Computed values

BaCa [Pm-3m], (110) surface, 9.8 Å film by DFT-PBEsol → surface formation energy 0.42 J/m²
Cu2InAlO4 [P-6m2], N substituting for O (site 4 of 4), 12.5% N by WC → calculated energy separation between the highest filled and lowest empty states 0.000 eV
(110)-oriented GaMg2Li surface [Fm-3m], d_slab = 4.6 Å by DFT (LDA) → work function φ 3.87 eV
NbCu3Se3S [R3m], neutral sulfur vacancy (VS), 32-atom supercell by DFT-PBE → calculated widest band gap in the vicinity of the Fermi level 1.170 eV, calculated energy separation between the highest filled and lowest empty states 1.170 eV
(0001)-oriented Co2Fe surface [P-3m1], d_slab = 6.2 Å by DFT (LDA) (remark: doubtful: it includes the strain energy of another functional's geometry) → surface formation energy 2.67 J/m²
rock-salt NaCl [Fm-3m], (110) surface, 15.8 Å film by LAK → ionization potential (IP) 6.66 eV; vs experiment: NaCl (Fm-3m): ionisation energy = 9 eV
(100)-oriented ReNbGe4 surface [C2/m], d_slab = 8.3 Å by DFT-PBEsol → calculated band gap Eg 0.00 eV
ordered In0.5Ga0.5Sb [P3m1] by PET-MAD-S 1.6 (machine-learned potential) → atomic volume 32.0 Å³/atom
(10-10)-oriented ordered Cs0.75Rb0.25Br0.5I0.5 surface [R-3m], d_slab = 7.4 Å by DFT-PBEsol → surface formation energy 0.19 J/m²
(11-20)-oriented ordered MgS0.5Se0.25Te0.25 surface [P3m1], d_slab = 8.4 Å by DFT-PBEsol → surface formation energy 0.41 J/m²
ScAlN2 [P-4m2] by DFT-PBE → electron effective mass 0.63 mₑ
(110)-oriented AgLiCl2 surface [P4/mmm], d_slab = 10.7 Å by MS2 → CBM depth below vacuum 3.32 eV
ordered In0.375Ga0.625Se [Cm], free-standing 2D crystal, 2L by PBE0@PBE (remark: doubtful) → ionization potential (IP) 6.19 eV
MoSnSrO6 [P312] by DFT-PBEsol → formation energy per atom -2.18 eV atom⁻¹
LiCl [R-3m], neutral chlorine vacancy (VCl), +1% biaxial strain in the (111) plane, 32-atom supercell by DFT-PBEsol → total spin magnetic moment of the cell 1.002 Bohr magnetons, largest on-site spin moment 0.009 Bohr magnetons
(110)-oriented ordered Sn0.5Ge0.5O2 surface [I41md], d_slab = 6.9 Å by HSE06@PBE → calculated smallest valence-to-conduction band gap at the same k-point 3.422 eV
ZrHf2S6 [C2/m], free-standing 2D crystal, layer number N = 1 by DFT (LDA) (remark: doubtful: it includes the strain energy of another functional's geometry) → formation energy per atom -1.72 eV atom⁻¹
InGaSSe [R3m], sheet, 1 layer by DFT (LDA) → formation energy per atom -0.56 eV atom⁻¹
ordered AlP0.5As0.5 [P3m1], neutral arsenic vacancy (VAs) (site 3 of 3), relative to the pure elements, supercell of 48 atoms by r2SCAN+D4 (remark: doubtful: it includes the strain energy of another functional's geometry) → E_form 4.50 eV
(001)-oriented ordered Hf0.5Zr0.5O2 surface [P21/c], d_slab = 10.7 Å by vdW-DF2 → CBM depth below vacuum 3.28 eV
CrB-type YbSi by DFT-PBEsol → lattice parameter a 4.426 Å, b-axis length 10.53 Å, cell length c 3.834 Å, ρ 7.479 g cm⁻³, average nearest-neighbor distance 2.717 Å, minimum distance between any two atoms 2.415 Å; vs experiment: a = 4.19, c = 3.77 Å (on the paper's own axes), density = 8.169 g/cm³ (X-ray)
beta-Ga2O3 [C2/m], (100) surface, 6.1 Å film by HSE06@PBE → calculated band gap Eg 3.69 eV; vs experiment: bulk Ga2O3 (β, C2/m): optical gap = 4.7 eV (single crystal, (100) face, UV transmission)
(001)-oriented PtRu2 surface [Immm], d_slab = 16.5 Å by DFT-PBE → average nearest-neighbor distance 2.654 Å, slab thickness between the outermost nuclei 14.79 Å, minimum distance between any two atoms 2.619 Å
BiSbTe3, neutral Bi-on-Te antisite (next to 1 Bi and 2 Sb) in a sheet, 20-atom cell by DFT-PBE (remark: doubtful) → work function φ 5.10 eV
(010)-oriented NbTa2TiO8 surface [Imm2], d_slab = 3.4 Å by DFT-r2SCAN → work function φ 4.77 eV
Ni2CoMn [F-43m] by DFT-PBEsol (remark: doubtful) → D(E) averaged from about 0.2 eV below to about 0.2 eV above EF 1.474 states/eV per atom
AlB3N4 [P-43m] by DFT-r2SCAN → atomic volume 7.0 Å³/atom
Sr2PbO4-type SnCd2O4 by MACE-MPA-0 (machine-learned potential) → atomic volume 13.2 Å³/atom; vs experiment: volume = 12.51 Å³/atom (diffraction)
(11-20)-oriented Y2C electride surface [R-3m], d_slab = 7.1 Å by DFT-r2SCAN → work function φ 2.82 eV; vs experiment: Y2C (R-3m): work function = 2.9 eV (polycrystal, photoelectron spectroscopy)
(10-10)-oriented Ga3PAs2 surface [P63mc], d_slab = 6.8 Å by r2SCAN+D3(BJ) → calculated band gap Eg 1.41 eV
AgMg [R-3m], zinc at the magnesium position (ZnMg), doped with 6.25% zinc by DFT-PBEsol → D(E) averaged from about 0.4 eV below to about 0.4 eV above EF 0.315 states/eV per atom
(10-10)-oriented 2H-GaSb surface, d_slab = 11.2 Å by DFT-HSE06 → ionization potential (IP) 4.85 eV; vs experiment: GaSb (F-43m): ionisation energy = 4.91 eV